Au₂Ti in #139 / DFT (PBEsol) / a-axis length: 3.413 Å / cell parameter along the c axis: 8.457 Å [lab value: a = 3.419, c = 8.514 Å (C11b)]
Sn2F3I in Cmcm, (110) surface, 8.1 Å film / DFT (r2SCAN) (remark: doubtful: it includes the strain energy of another functional's geometry) / surface energy σ: 0.1 J m⁻²
(101̄0) Zn₂SSe surface in #186, 6.8 Å film / DFT (PBE) / conduction band minimum below the vacuum level: 3.9 eV
HfZrC2 in R-3m / DFT (PBEsol) / a-axis length: 3.280 Å / cell parameter along the c axis: 16.07 Å
CuRu₂Ti in #123 / DFT (PBEsol) / electronic DOS in a window of about ±0.2 eV centered on the Fermi energy: 1.145 states/eV per atom / mean magnitude of the group velocity on the Fermi surface: 3.284 10⁵ m/s
alpha-molybdic anhydride in #62, atomically thin sheet, 1 layer / r²SCAN+rVV10 / E_vac − E_VBM: 8.9 eV [lab value: MoO3 (Pnma): ionisation energy = 9.5 eV]
(101̄0) wurtzite magnesium monoxide surface, 5.7 Å film / TPSS / E_vac − E_VBM: 5.6 eV [lab value: MgO (Fm-3m): ionisation energy = 6.7 eV (MIES)]
(100) Ga₂NiLa surface in #65, 8.5 Å film / DFT (PBE) / mean nearest-neighbour (NN) spacing: 2.592 Å / z_max − z_min of the slab's atomic positions: 6.726 Å / minimum distance between any two atoms: 2.397 Å
SnRh₂Ir in #139, silver dopant on an iridium site, 1 in 8 / DFT (PBEsol) / a-axis length: 3.990 Å / cell parameter along the c axis: 7.592 Å / mean dopant-site bond length (CN = 12): 2.827 Å / change in cell volume per atom: 0.559 %
(001) rock-salt titanium(IV) carbide surface in #225, 17.2 Å film / DFT (PBE) / work function: 4.5 eV [lab value: work function = 3.8 eV ((001) face, experiment quoted from Oshima et al.)]
(101̄0) Sn₂AuLi surface in #164, 15.0 Å film / DFT (LDA) / theoretical bandgap energy: 0.0 eV
(010) NiPdSi₂ surface in #11, 3.4 Å film / DFT (PBE) / work function: 4.6 eV